Computed values

titanium ditelluride in P6_3/mmc
functional: rev-vdW-DF2
theoretical band gap: 0.00 eV
experiment: TiTe2 (P-3m1): band gap = 0 eV (metallic, no gap)